DFT results

At the HSE level, Sr3Hf2(CN2)7 in #20 shows a calculated band gap of 4.2 eV. At the HSE level, LiNb3O8 in P-62m shows a calculated band gap of 3.1 eV. Measurements on LiNb3O8 (P21/c) find a band gap of 3.71 eV (powder, diffuse reflectance). According to r²SCAN, VRh in #65 has a calculated band gap of 0.0 eV. At the HSE level, K2LiVO4 in #12 shows a calculated band gap of 5.7 eV. At the r2SCAN+rVV10 level, Dy2MgO2Cl4 in #115 (remark: 4f levels left out) shows a calculated band gap of 5.1 eV. At the GW (G0W0@r2SCAN) level, hexagonal InGaO3 in #194 (start: r²SCAN) shows a calculated band gap of 3.6 eV. Measurements on InGaO3 (β-Ga2O3 type, C2/m) find a band gap of 3.3 eV (approximate). According to r²SCAN, InSn2Ta3O10 in #123 has a calculated band gap of 1.7 eV. At the r2SCAN+rVV10 level, CaZnH4 in I-42m shows a calculated band gap of 3.4 eV.